DFT results

PBE run on Ga2AlP2As (P3m1), on the lattice of In2AlP2As (remark: doubtful: the gap is so narrow that the bands may be crossed or inverted) finished: computed direct gap Eg,dir = 0.121 eV
PBE run on Ce2ZrO6 (Immm, no. 71), +1% biaxial strain parallel to (100) (remark: doubtful) finished: CBM effective mass = 5.19 m0
LDA run on MnNiAl (P63/mmc, no. 194), +1% uniaxial deformation along [1-100] finished: electronic density of states near the Fermi level (within about 0.2 eV) = 0.691 states/eV per atom, spin polarization near EF = -38.09 %, largest single-site spin moment (m_max) = 2.954 Bohr magnetons
PBE+D3(BJ) run on Sb2Se2Te (R-3m, no. 166), +2% biaxial strain parallel to (0001) finished: strain-induced change in total energy = 5.334 meV/atom, mean in-plane stress σ∥ (positive = tensile) = 1.525 GPa
PBE+D4 run on ordered In0.5Ga0.5N (Pmc21, no. 26) finished: computed band gap = 0.5 eV; vs observed: In0.5Ga0.5N (alloy, wurtzite, P63mc): band gap = 1.75 eV (film, 295 K, optical absorption)
PET-OMat-S (machine-learned potential) run on In2GaAlAs4 (P3m1) finished: single-crystal elastic constant C44 = 25.84 GPa
HSE06@PBE run on Ca6N2PSb (P4/mmm, no. 123) finished: computed band gap = 1.6 eV
PBEsol run on spinel tin nitride (Fd-3m, no. 227) finished: polycrystalline shear wave velocity = 3.645 km s⁻¹, θD from the mean sound velocity = 510.6 K
AM05 run on Fe3Ir6GeSi2 (P-3m1, no. 164), same cell size and shape as Fe3Co6GeSi2 finished: computed band gap = 0.0 eV
revPBE run on lonsdaleite-type tin (remark: doubtful) finished: electronic density of states near the Fermi level (within about 0.2 eV) = 0.047 states/eV per atom
r2SCAN run on MoZr2TiSi8 (Amm2, no. 38) finished: D_calc = 4.954 g cm⁻³, average nearest-neighbor distance ⟨dNN⟩ = 2.525 Å, lattice constant a = 7.215 Å, length of lattice vector b = 3.597 Å, lattice constant c = 14.23 Å, mean distance d_avg of the 10 nearest atoms from the Mo site = 2.676 Å
HSEsol run on MoSSe (P-6m2) finished: computed band gap = 1.2 eV; vs observed: MoSSe (P3m1): band gap = 1.96 eV (film, 1 layer, 13 K, scanning tunnelling spectroscopy)
PBE+rVV10L run on ordered Hf0.25Zr0.75S2 (C2/c, no. 15) finished: mh* (harmonic average over directions) = 0.326 m0
HSE06 run on Sc2GaN3 (P-3m1) finished: computed band gap = 1.9 eV
PBEsol run on cubic SrTiO3 (Pm-3m) finished: volume per atom = 12 A^3/atom; vs observed: volume = 11.91 Å³/atom (diffraction)
r2SCAN run on cubic potassium borohydride (F-43m, no. 216), +2% uniaxial deformation along [110] finished: volume per atom = 12 A^3/atom; vs observed: unstrained KBH4 (P42/nmc): volume = 12.01 Å³/atom (diffraction)
r²SCAN+rVV10 run on ZrMoTe4 (P2/m, no. 10) finished: electronic density of states near the Fermi level (within about 0.2 eV) = 0.675 states/eV per atom
r2SCAN run on BiLuO3 (P3m1, no. 156) finished: mh* (harmonic average over directions) = 0.554 m0
PBEsol run on trinickel aluminide (Fm-3m, no. 225), at a pressure of 12 GPa finished: lattice constant a = 5.498 Å, D_calc = 8.116 g cm⁻³, average nearest-neighbor distance ⟨dNN⟩ = 2.381 Å, shortest center-to-vertex distance in the Al coordination polyhedron = 2.381 Å, longest Al–X distance (X = first-shell neighbor) = 2.381 Å, (V − V0)/V0 = -5.183 %; vs observed: Ni3Al (Pm-3m) at ambient pressure: density = 7.5 g/cm³
PBE+U run on GeCr3MnO7 (P63) finished: lattice constant a = 7.905 Å, lattice constant c = 4.988 Å
PBEsol run on Pt2PdGe2 (Amm2), at 2.5 GPa finished: electronic density of states near the Fermi level (within about 0.2 eV) = 0.381 states/eV per atom
MACE-MPA-0 (machine-learned potential) run on ordered Ba0.5Sr0.5Hf0.5Ti0.5O3 (F-43m, no. 216) finished: volume per atom = 14 A^3/atom
r2SCAN run on HfPtSeSTe2, atomically thin sheet finished: work function Φ = 4.7 eV
MACE-MPA-0+D3(BJ) (machine-learned potential) run on Cu8O3S (P-42m, no. 111) (remark: doubtful: it relaxed to a cell whose proportions differ from the given one's by over 8%) finished: formation energy from the elements = -0.3 eV atom⁻¹